Calculated properties

formula; symmetry; functional; result; expt.
K2Tl2ZnF6; C2/m; DFT (r2SCAN); "energy above hull 74 meV/atom; cohesive energy 3.59 eV/atom; density 5.24 g/cm³; formation energy with spin-orbit coupling -2.407 eV/atom"; -
La4RhPtBr2; P2/m; r2SCAN+rVV10; "field gradient Vzz (Rh) -6.31 ×10²¹ V/m²; field gradient's asymmetry (Rh) 0.84"; -
Na2TlCl5; Cmcm; r2SCAN+rVV10; distance to the next valence band 0.33 eV; -
CaSO4; I41/a; DFT (r2SCAN); "electron mass (in the ab plane) 1.3 m_e; electron mass (along c) 1.6 m_e"; -
CuScSe2; C2/m; DFT (r2SCAN); "electron density of states mass 2.6 m_e; effective density of conduction states at 300 K 1.1e+20 per cm³; distance to the next conduction band 0.16 eV; hole mass 0.60 m_e; hole density of states mass 0.65 m_e; effective density of valence states at 300 K 1.3e+19 per cm³"; -
KI; Fm-3m; r2SCAN+rVV10; electron effective mass 0.34 m_e; electron mass 0.4 m_e (band mass, cyclotron resonance)
Hf3Mn2Ga; P4/mmm; DFT (r2SCAN); formation energy -0.19 eV/atom; -
CaPu2Br6; C2/m; hybrid DFT (HSE06); computed least direct gap 1.25 eV; -
Y2CuS4; P2_1/m; DFT (r2SCAN); "mean Bader basin volume (Y) 14.4 Å³; mean Bader basin volume (Cu) 11.7 Å³; mean Bader basin volume (S) 24.2 Å³"; -
CsLiAmO3; Cmcm; DFT (r2SCAN); formation energy -2.42 eV/atom; -
MgMnV2O6; C2/c; r2SCAN+U; "Curie temperature 107 K; mean field temperature 169 K; Curie Weiss temperature 50 K; magnon bandwidth 133 meV; spin wave stiffness 48 meV Å²; exchange stiffness 1.2 pJ/m"; -
CsMnCl3·2H2O; Pcca; r2SCAN+U; volume 17.3 Å³/atom; volume 17.04 Å³/atom (293 K, diffraction)
Ni4ZnGa; C2/m; DFT (r2SCAN); "mean Bader charge (Ni) -0.15 e; mean Bader charge (Zn) 0.27 e; mean Bader charge (Ga) 0.35 e"; -
Rb3Ce3MgS8; R-3m; r2SCAN+rVV10; volume 29.1 Å³/atom; -
ScHf2AgN; P4/mmm; DFT (r2SCAN); states at the Fermi level 0.35 per eV per atom; -
ErRh3Si2; Imma; DFT (r2SCAN); "mean Bader charge (Er) 1.73 e; mean Bader charge (Rh) -0.98 e; mean Bader charge (Si) 0.60 e"; -